First-principles data

At the hybrid DFT (HSE06) level, orthorhombic Sr2SiO4 [#70] shows an incompressibility of 90 GPa.
According to PET-OMAD-S (machine-learned potential), rhombohedral Sr2CuO2Br [#166] has a volume of 21.7 Å^3/atom. Experiment gives it a volume of 22.21 Å³/atom (diffraction).
At the DFT (r2SCAN) level, trigonal AgSnGaF6 [#143] ((0001) in-plane biaxial strain of +3%) shows a wavenumber of the lowest-lying optical phonon at the Brillouin zone centre (negative if imaginary) of 67.64 1/cm, a relative permittivity εr (electronic contribution, averaged over directions) of 2.933, a zero-frequency electronic refractive index (directional average) of 1.713 and an optical birefringence (extraordinary minus ordinary) of -0.091.
At the vdW-DF-cx+SOC level, Fe6SnGe [P4/mmm] (on the lattice of Fe6AlGe) shows a net magnetization of 1.57 Bohr magnetons per atom.
According to DFT-PBEsol, rocksalt HfC [#225] (+1.5% [110] uniaxial strain, lateral dimensions fixed) has an electrical resistivity at 300 K of 14.5 μΩ-cm. In experiments on unstrained HfC (Fm-3m), the resistivity is 39 μΩ cm (298 K).
At the optB86b-vdW level, cubic Co3Ga [#225] (remark: doubtful: the run may have ended in a false, metastable or unconverged electronic or spin state) shows a wavenumber of the lowest-lying optical phonon at the Brillouin zone centre (negative if imaginary) of 159.9 1/cm.
At the PET-OMat-S (machine-learned potential) level, rhombohedral IrPtNiSi3 [#160] shows a wavenumber of the lowest-lying optical phonon at the Brillouin zone centre (negative if imaginary) of 73.99 1/cm.
According to MS-PBEl, hexagonal MnAuGa [#194] has a net magnetization of 1.27 Bohr magnetons per atom.
At the DFT (r2SCAN) level, tetragonal RbLiCdS2 [#119] shows a calculated minimum direct band gap of 2.531 eV.
According to DFT-PBEsol, tetragonal Pd3In2 [#139] (remark: without LO-TO splitting) has a highest-frequency Γ mode without LO–TO splitting of 173 1/cm.
According to DFT (r2SCAN), tetragonal Pd2CdCu3 [#123] has a crystallographic density Dx of 10.21 g cm⁻³, a ⟨dNN⟩ of 2.607 Å, a unit cell dimension a of 3.123 Å, a lattice constant c of 8.601 Å and an average of the 14 shortest interatomic distances from the Cd site of 2.856 Å.
According to DFT (r2SCAN), MnCoZn4 [P4/mmm] (-3% uniaxial strain along [100], other dimensions held) (remark: doubtful; without LO-TO splitting) has a highest-frequency Γ mode without LO–TO splitting of 244 1/cm.
According to GAM, tetragonal CsCo2P2 [#139] has a calculated band gap of 0.00 eV.
At the hybrid DFT (HSE06) level, tetragonal ordered Na1.5Li0.5Te [#115] shows a calculated band gap of 3.03 eV.
According to HSEsol, Ag2CuSnS4 [Fmm2] has a volume of 21.4 Å^3/atom.
According to DFT (r2SCAN), RbIrS2 [R-3m] (on the lattice of KIrS2) has a ⟨dNN⟩ of 2.580 Å and an average of the 6 shortest interatomic distances from the Rb site of 3.117 Å.
At the hybrid DFT (HSE06) level, tetragonal Hf3Ru2Ir [#123] (remark: doubtful: it includes the strain energy of another functional's geometry) shows an enthalpy of formation of -1.00 eV/atom.
According to DFT (r2SCAN), rhombohedral Be3CdSe2Te2 [#160] (remark: without LO-TO splitting) has a highest-frequency Γ mode without LO–TO splitting of 543 1/cm.
At the rVV10 level, Ge2S3Te [Pmn21] (on the lattice of Sn2S3Te) (remark: without LO-TO splitting) shows a highest-frequency Γ mode without LO–TO splitting of 331 1/cm.
At the PET-MAD-S 1.6 (machine-learned potential) level, orthorhombic Ga2Al2N3P [#35] shows an isotropic shear modulus μ (Hill approximation) of 94.77 GPa, an E_Hill of 237.3 GPa, a Voigt-Reuss-Hill Poisson ratio ν_VRH of 0.252, a calculated Vickers hardness (empirical relation) of 14.31 GPa, a longitudinal wave velocity of the polycrystalline aggregate of 8.180 km/s and an aggregate shear-wave velocity VS of 4.709 km/s.
According to DFT (LDA), trigonal Li2SiF6 [#162] has an electron band mass of 0.70 mₑ.
According to DFT-PBEsol, rhombohedral Ga2B2P3Sb [#160] (remark: without LO-TO splitting) has a highest-frequency Γ mode without LO–TO splitting of 746 1/cm.
At the DFT-PBEsol level, monoclinic MgPb2SnSe4 [#12] (external pressure of 1 GPa) shows a wavenumber of the lowest-lying optical phonon at the Brillouin zone centre (negative if imaginary) of 49.60 1/cm.
According to DFT (r2SCAN), cubic TaMo [#227] has a density of states N(E) averaged over approximately EF ± 0.2 eV of 0.702 states/eV per atom, an average electron speed at the Fermi level of 6.814 10⁵ m/s, an isotropic shear modulus μ (Hill approximation) of 59.26 GPa, an E_Hill of 164.2 GPa, a c11 of 364.4 GPa and a c12 of 174.4 GPa.